First-principles data

Al2NAs [P-4m2] was studied in PET-OMAD-S (machine-learned potential), where its GH equals 54.56 GPa, its Young's modulus (Voigt–Reuss–Hill average) equals 141.1 GPa, its elastic stiffness constant C11 equals 189.6 GPa, its elastic stiffness constant C12 equals 61.77 GPa, its elastic stiffness constant C13 equals 89.23 GPa and its elastic stiffness constant C33 equals 163.9 GPa. Within PET-OMAD-S (machine-learned potential), ordered Sc0.5Al0.5N [P4/mmm] is found to have a GH of 173.7 GPa, a Young's modulus (Voigt–Reuss–Hill average) of 407.2 GPa, an elastic stiffness constant C11 of 475.1 GPa, an elastic stiffness constant C12 of 45.45 GPa, an elastic stiffness constant C13 of 110.7 GPa and an elastic stiffness constant C33 of 380.1 GPa. Mg3GaP [Pm-3m] was studied in PET-MAD-S 1.6 (machine-learned potential), where its GH equals 20.22 GPa, its Young's modulus (Voigt–Reuss–Hill average) equals 52.82 GPa, its elastic stiffness constant C11 equals 96.70 GPa, its elastic stiffness constant C12 equals 19.65 GPa, its elastic stiffness constant C44 equals 12.74 GPa and its Poisson's ratio from the Hill-averaged bulk and shear moduli equals 0.306. Within PET-OMat-S (machine-learned potential), AgPbAlAs2 [Pmmm] is found to have a GH of 5.78 GPa and a Young's modulus (Voigt–Reuss–Hill average) of 16.58 GPa. FeCo2NiB4 [Pm] was studied in PET-OMat-S (machine-learned potential), where its GH equals 128.0 GPa, its Young's modulus (Voigt–Reuss–Hill average) equals 333.6 GPa, its Poisson's ratio from the Hill-averaged bulk and shear moduli equals 0.303, its vL (polycrystal) equals 7.872 km/s, its transverse acoustic velocity vT in polycrystalline form equals 4.186 km/s and its Debye characteristic temperature from elastic data equals 701.2 K. 1T-HfSe2 [P-3m1] was studied in PBE+D3(BJ), where its GH equals 27.17 GPa, its Young's modulus (Voigt–Reuss–Hill average) equals 65.41 GPa, its elastic stiffness constant C11 equals 120.4 GPa, its elastic stiffness constant C12 equals 23.57 GPa and its elastic stiffness constant C13 equals 8.93 GPa. Within PET-OMat-S (machine-learned potential), YPt3B [R-3m] is found to have a GH of 45.20 GPa, a Young's modulus (Voigt–Reuss–Hill average) of 124.8 GPa, a Poisson's ratio from the Hill-averaged bulk and shear moduli of 0.380, a vL (polycrystal) of 4.102 km/s, a transverse acoustic velocity vT in polycrystalline form of 1.802 km/s and a Debye characteristic temperature from elastic data of 238.7 K. B1 LiCl was studied in PET-OMAD-S (machine-learned potential), where its GH equals 23.37 GPa, its Young's modulus (Voigt–Reuss–Hill average) equals 57.05 GPa, its elastic stiffness constant C11 equals 62.24 GPa, its elastic stiffness constant C12 equals 19.94 GPa, its elastic stiffness constant C44 equals 24.98 GPa and its Poisson's ratio from the Hill-averaged bulk and shear moduli equals 0.221. In the lab, it shows a shear modulus of 20.04 GPa (rock salt, 300 K, Hill average of single-crystal constants, ultrasonic pulse), a Young's modulus of 47.97 GPa (NaCl structure, polycrystal, 298 K, Voigt-Reuss-Hill average of single-crystal constants, from single-crystal elastic constants), a C11 of 49.27 GPa (B1, single crystal, 298 K, adiabatic), a C12 of 22.6 GPa (rock salt, single crystal), a C44 of 24.6 GPa (NaCl structure, single crystal, 298 K, adiabatic, ultrasonic) and a Poisson's ratio of 0.248 (rock salt, 295 K, Hill average of measured single-crystal constants, ultrasonic pulse). Within PBE, BAlSb2 [R3m] is found to have a GH of 39.77 GPa, a Young's modulus (Voigt–Reuss–Hill average) of 98.25 GPa, an elastic stiffness constant C11 of 110.0 GPa, an elastic stiffness constant C12 of 31.86 GPa, an elastic stiffness constant C13 of 31.39 GPa and an elastic stiffness constant C33 of 153.5 GPa. Hf2ZrCrN4 [Pmm2] was studied in MACE-MPA-0 (machine-learned potential), where its GH equals 110.2 GPa, its Young's modulus (Voigt–Reuss–Hill average) equals 286.3 GPa, its Poisson's ratio from the Hill-averaged bulk and shear moduli equals 0.299, its vL (polycrystal) equals 6.090 km/s, its transverse acoustic velocity vT in polycrystalline form equals 3.263 km/s and its Debye characteristic temperature from elastic data equals 485.6 K. FeRhPdNi [Pmmm] was studied in PET-OMat-S (machine-learned potential), where its GH equals 83.28 GPa, its Young's modulus (Voigt–Reuss–Hill average) equals 212.5 GPa, its Poisson's ratio from the Hill-averaged bulk and shear moduli equals 0.276, its vL (polycrystal) equals 5.147 km/s, its transverse acoustic velocity vT in polycrystalline form equals 2.863 km/s and its Debye characteristic temperature from elastic data equals 401.3 K. NbP [I41md] was studied in PBEsol, where its GH equals 115.4 GPa, its Young's modulus (Voigt–Reuss–Hill average) equals 291.0 GPa, its elastic stiffness constant C11 equals 347.7 GPa, its elastic stiffness constant C12 equals 166.9 GPa, its elastic stiffness constant C13 equals 134.2 GPa and its elastic stiffness constant C33 equals 279.6 GPa. Measurements on it find a C11 of 350 GPa (tetragonal non-centrosymmetric, single crystal, 77 K, ultrasound pulse-echo) and a C33 of 270 GPa (tetragonal non-centrosymmetric, single crystal, 77 K, ultrasound pulse-echo). Within PBE+D3(BJ), ordered Zr0.5Ti0.5S2 [P-3m1] is found to have a GH of 30.89 GPa, a Young's modulus (Voigt–Reuss–Hill average) of 74.05 GPa, an elastic stiffness constant C11 of 141.7 GPa, an elastic stiffness constant C12 of 27.52 GPa, an elastic stiffness constant C13 of 8.32 GPa and an elastic stiffness constant C33 of 49.54 GPa. Au2HgSiTe4 [I-42m] was studied in PBEsol, where its GH equals 15.69 GPa, its Young's modulus (Voigt–Reuss–Hill average) equals 42.98 GPa, its elastic stiffness constant C11 equals 68.97 GPa, its elastic stiffness constant C12 equals 47.41 GPa, its elastic stiffness constant C13 equals 49.62 GPa and its elastic stiffness constant C33 equals 62.34 GPa. zinc-blende InAs [F-43m] was studied in PBEsol, where its GH equals 26.61 GPa, its Young's modulus (Voigt–Reuss–Hill average) equals 68.86 GPa and its energy difference ΔE with respect to the wurtzite phase equals -8.76 meV atom⁻¹. As measured, InAs (F-43m) has a shear modulus of 29.5 GPa (isotropic average of measured elastic constants) and a Young's modulus of 76 GPa (polycrystal). Ca2AlTaO6 [P4/mmm] was studied in PBEsol, where its GH equals 108.5 GPa, its Young's modulus (Voigt–Reuss–Hill average) equals 273.0 GPa, its elastic stiffness constant C11 equals 408.4 GPa, its elastic stiffness constant C12 equals 90.48 GPa and its elastic stiffness constant C13 equals 96.11 GPa. ordered Ba0.5Sr0.5As2O6 [P2/m] was studied in MACE-MPA-0 (machine-learned potential), where its GH equals 52.10 GPa, its Young's modulus (Voigt–Reuss–Hill average) equals 134.0 GPa, its Poisson's ratio from the Hill-averaged bulk and shear moduli equals 0.285, its vL (polycrystal) equals 5.966 km/s, its transverse acoustic velocity vT in polycrystalline form equals 3.269 km/s and its Debye characteristic temperature from elastic data equals 455.1 K. Within vdW-DF-cx, ZnO [P42/mnm] is found to have a GH of 38.20 GPa, a Young's modulus (Voigt–Reuss–Hill average) of 105.0 GPa, a total energy per atom referenced to the zinc-blende (B3) structure of 26.98 meV atom⁻¹, a transverse acoustic velocity vT in polycrystalline form of 2.671 km/s and a Debye characteristic temperature from elastic data of 385.3 K. Experiment gives ZnO (P63mc) a Young's modulus of 127 GPa and a transverse speed of sound of 2.86 km/s (298 K). Experiment gives ZnO (wurtzite, P63mc) a shear modulus of 46.3 GPa (single crystal, 298 K, Hill average from single-crystal constants, ultrasonic pulse). Experiment gives ZnO (zincite, P63mc) a Debye temperature of 410 K (from elastic constants). In4P3N [P-43m] was studied in SevenNet-l3i5 (machine-learned potential), where its GH equals 27.28 GPa, its Young's modulus (Voigt–Reuss–Hill average) equals 71.11 GPa, its elastic stiffness constant C11 equals 86.18 GPa, its elastic stiffness constant C12 equals 47.41 GPa, its elastic stiffness constant C44 equals 34.29 GPa and its Poisson's ratio from the Hill-averaged bulk and shear moduli equals 0.304. HfC [Fm-3m] (constrained to the TaC lattice) was studied in PET-OMAD-S (machine-learned potential), where its GH equals 211.1 GPa, its Young's modulus (Voigt–Reuss–Hill average) equals 536.5 GPa, its elastic stiffness constant C11 equals 845.2 GPa, its elastic stiffness constant C12 equals 162.9 GPa and its elastic stiffness constant C44 equals 151.5 GPa. Measurements on unstrained HfC (B1 NaCl, Fm-3m) find a C11 of 500 GPa (298 K), a C12 of 114 GPa (298 K) and a C44 of 180 GPa (298 K). Measurements on unstrained HfC (Fm-3m) find a shear modulus of 195 GPa (room-temperature experiment of Brown et al. 1966). Measurements on unstrained HfC (face-centered cubic, Fm-3m) find a Young's modulus of 425 GPa. W2MoS9 [Cmmm] was studied in PET-MAD-S 1.6 (machine-learned potential), where its GH equals 37.72 GPa, its Young's modulus (Voigt–Reuss–Hill average) equals 97.55 GPa, its Poisson's ratio from the Hill-averaged bulk and shear moduli equals 0.293, its vL (polycrystal) equals 5.812 km/s, its transverse acoustic velocity vT in polycrystalline form equals 3.145 km/s and its Debye characteristic temperature from elastic data equals 347.1 K. Within PBEsol, LaLuO3 [P-3m1] is found to have a GH of 38.31 GPa, a Young's modulus (Voigt–Reuss–Hill average) of 105.5 GPa, an elastic stiffness constant C11 of 222.7 GPa, an elastic stiffness constant C12 of 158.2 GPa and an elastic stiffness constant C13 of 108.9 GPa. MnRh [Pm-3m] was studied in MACE-MPA-0 (machine-learned potential), where its GH equals 77.64 GPa, its Young's modulus (Voigt–Reuss–Hill average) equals 205.3 GPa, its elastic stiffness constant C11 equals 258.4 GPa, its elastic stiffness constant C12 equals 158.9 GPa, its elastic stiffness constant C44 equals 104.7 GPa and its Poisson's ratio from the Hill-averaged bulk and shear moduli equals 0.322. Within PET-OMat-S (machine-learned potential), Ru3CoNi8 [Pmmm] is found to have a GH of 86.59 GPa and a Young's modulus (Voigt–Reuss–Hill average) of 226.8 GPa.